{"formula": "calcium platinum germanide CaPtGe", "sg": "Imm2, no. 44", "case": "at 1.5 GPa", "measured": "CaPtGe (Pnma) at ambient pressure: volume = 19.59 Å³/atom (diffraction)", "xc": "DFT (PBEsol)", "mean atomic volume [Å^3/atom]": 19.1}
{"formula": "NaZnAsO₄", "sg": "I4̄, no. 82", "case": "-1% uniaxial strain along [100]", "xc": "DFT (PBEsol)", "mean atomic volume [Å^3/atom]": 14.4}
{"formula": "scandium aluminum nitride ScAlN₂", "sg": "R3̄m, no. 166", "case": "+1% biaxial strain in the (0001) plane", "xc": "MACE-MPA-0 (machine-learned potential)", "mean atomic volume [Å^3/atom]": 10.2}
{"formula": "Ta₃MoSiP₃", "sg": "Amm2, no. 38", "xc": "PET-OMAD-S (machine-learned potential)", "mean atomic volume [Å^3/atom]": 15.3}
{"formula": "Ni₃Sn intermetallic", "sg": "P6₃/mmc, no. 194", "measured": "volume = 12.89 Å³/atom (diffraction)", "xc": "PET-OMAD-S (machine-learned potential)", "mean atomic volume [Å^3/atom]": 12.4}
{"formula": "Hf2NbC3", "sg": "C2/m", "xc": "MACE-MPA-0 (machine-learned potential)", "mean atomic volume [Å^3/atom]": 12.1}
{"formula": "Mn₃Co intermetallic", "sg": "P6₃/mmc, no. 194", "xc": "vdW-DF2", "mean atomic volume [Å^3/atom]": 11.2}
{"formula": "CsICl₂", "sg": "P6₃/mmc, no. 194", "measured": "CsICl2 (R-3m): volume = 35.27 Å³/atom (diffraction)", "xc": "DFT (PBEsol)", "mean atomic volume [Å^3/atom]": 51.4}
{"formula": "Ga2Al4N5P", "sg": "P3m1", "xc": "HSEsol+SOC", "mean atomic volume [Å^3/atom]": 11.8}
{"formula": "rubidium sodium tantalum selenide RbNa₂TaSe₄", "sg": "I4̄2m, no. 121", "xc": "DFT (r2SCAN)", "mean atomic volume [Å^3/atom]": 31.9}
{"formula": "CdZn2HgSeTe3", "sg": "Cm", "case": "+1% biaxial strain in the (001) plane", "xc": "hybrid DFT (HSE06)", "mean atomic volume [Å^3/atom]": 30.7}
{"formula": "strontium magnesium oxide Sr₄MgO₅", "sg": "I4/mmm, no. 139", "xc": "PBEsol+D3(BJ)", "mean atomic volume [Å^3/atom]": 15.3}
{"formula": "calcium sulfide CaS", "sg": "P6₃/mmc, no. 194", "case": "-1% uniaxial strain along [11-20]", "measured": "unstrained CaS (Fm-3m): volume = 23.03 Å³/atom (diffraction)", "xc": "DFT (r2SCAN)", "mean atomic volume [Å^3/atom]": 23.4}
{"formula": "NbIr₅ intermetallic", "sg": "Cmmm, no. 65", "xc": "r2SCAN+rVV10", "mean atomic volume [Å^3/atom]": 14.5}
{"formula": "Ag₆S₂Se", "sg": "I4/mmm, no. 139", "xc": "OFR2", "mean atomic volume [Å^3/atom]": 19.8}
{"formula": "Zr₂PtS₂Se₄", "sg": "P3m1, no. 156", "xc": "r2SCAN+rVV10", "mean atomic volume [Å^3/atom]": 23.2}
{"formula": "MgZn₃S₃Se", "sg": "Amm2, no. 38", "case": "-3% biaxial strain in the (001) plane", "xc": "PET-OMAD-S (machine-learned potential)", "mean atomic volume [Å^3/atom]": 20.3}
{"formula": "Ba2AuN", "sg": "R3m", "xc": "DFT (LDA)", "mean atomic volume [Å^3/atom]": 25.9}
{"formula": "HfZr2TiN2", "sg": "Pm", "xc": "hybrid DFT (HSE06)", "mean atomic volume [Å^3/atom]": 14.8}
{"formula": "lanthanum nickel zinc carbide La₂NiZnC", "sg": "P4/mmm, no. 123", "xc": "DFT (PBEsol)", "mean atomic volume [Å^3/atom]": 20.4}
{"formula": "MgLu2HfO6", "sg": "R-3", "xc": "hybrid DFT (HSE06)", "mean atomic volume [Å^3/atom]": 12.6}
{"formula": "AgInSnTeSe₃", "sg": "P1, no. 1", "xc": "DFT (r2SCAN)", "mean atomic volume [Å^3/atom]": 30.4}
{"formula": "BaSn₂ intermetallic", "sg": "P6₃/mmc, no. 194", "measured": "BaSn2 (P-3m1): volume = 34.65 Å³/atom (293 K, diffraction)", "xc": "DFT (LDA)", "mean atomic volume [Å^3/atom]": 34.0}
{"formula": "ZrSc₇Sn₄ intermetallic", "sg": "I4̄2m, no. 121", "xc": "SOGGA", "mean atomic volume [Å^3/atom]": 22.9}